First-principles data

When a neutral La vacancy (next to 1 Ge, 2 P and 3 Te) in La4GePTe2 (P2/m) (32-atom cell) is calculated with LDA, the mean density of states in a window of roughly ±0.4 eV centred on E<sub>F</sub> is 0.264 states/eV per atom.
We ran HSE06 on Ag substituting for Ir (site 3 of 3) in W2Ru3Ir3 (Pm) (1 in 12) and found that its substitution energy E<sub>sub</sub> is 2.7 eV.
We ran r2SCAN on gamma-titanium aluminide (#123) and found that its mean density of states in a window of roughly ±0.4 eV centred on E<sub>F</sub> is 0.824 states/eV per atom.
When Hf<sub>2</sub>Zr<sub>2</sub>S<sub>7</sub>Se (#8) is calculated with PET-OMAD-S+D3(BJ) (machine-learned potential) (remark: without LO-TO splitting), the maximum zone-center phonon frequency (no LO-TO splitting) is 333 cm^-1.
We ran HISS+SOC on the (10-10) surface plane of RbBS<sub>2</sub> (#167) (thickness t = 7.6 Å) and found that its electron affinity χ is 1.5 eV.
We ran r²SCAN+rVV10 on lapieite (CuNiSbS<sub>3</sub>) and found that its volume per atom is 18 Å^3/atom.
When V substituting for La in hexagonal La2O3 (P-3m1) (1 in 18) is calculated with PBEsol+SOC, the computed widest band gap in the vicinity of the Fermi level is 2.722 eV and the computed occupied-unoccupied gap is 0.624 eV. In the lab, undoped La2O3 (P-3m1) shows a band gap of 5.4 eV (single crystal, optical absorption edge).
We ran LDA on the (100) surface of U2Ir2Sn (P4/mbm) (11.4 Å film) and found that its net magnetization is 0.5 μ_B/atom.
We ran WC on a neutral Au antisite on the Pd site (AuPd) in PdAuBi<sub>6</sub> (#148) (32-atom cell, chemical potentials of the pure elements) (remark: doubtful: it includes the strain energy of another functional's geometry) and found that its formation energy E<sub>f</sub> is 0.6 eV.
When AlHfNbO<sub>6</sub> (#102) is calculated with PBEsol, the single-crystal elastic constant C13 is 144.9 GPa, the single-crystal elastic constant C33 is 475.8 GPa, the single-crystal elastic constant C44 is 110.9 GPa, the polycrystalline Poisson's ratio ν (Hill average) is 0.282, the polycrystalline longitudinal sound velocity is 7.449 km s⁻¹ and the polycrystalline shear wave velocity is 4.101 km s⁻¹.
We ran r2SCAN on the (1 0 0) surface plane of ordered Cd<sub>0.5</sub>Hg<sub>0.5</sub>S (#115) (thickness t = 10.4 Å) and found that its computed minimum direct band gap is 1.257 eV.
When La2Y3Pd2 (P-1) is calculated with PET-OMat-S (machine-learned potential), the volume per atom is 28 Å^3/atom.
When a neutral Ru-site vacancy (VRu) in LaRu<sub>2</sub>GeP (#107) (25-atom cell, chemical potentials of the pure elements) is calculated with r²SCAN-L (remark: doubtful: it includes the strain energy of another functional's geometry), the formation energy E<sub>f</sub> is 1.5 eV.
We ran HSE06 on the (0 1 0) surface plane of In<sub>3</sub>Al<sub>2</sub>PSb<sub>4</sub> (#8) (thickness t = 4.4 Å) and found that its computed minimum direct band gap is 2.017 eV.
When a neutral Sn antisite on the Te site (SnTe) (next to 2 Pb and 4 Sn) in SrPb<sub>2</sub>SnTe<sub>4</sub> (#123) (32-atom cell, chemical potentials of the pure elements) is calculated with HSE06 (remark: doubtful: it includes the strain energy of another functional's geometry), the formation energy E<sub>f</sub> is 2.1 eV.
We ran LDA on Fe replacing Al (FeAl) (site 2 of 2) in Al<sub>4</sub>Zr<sub>2</sub>C<sub>5</sub> (#166) (sublattice concentration 1/12) and found that its mean density of states in a window of roughly ±0.4 eV centred on E<sub>F</sub> is 0.182 states/eV per atom.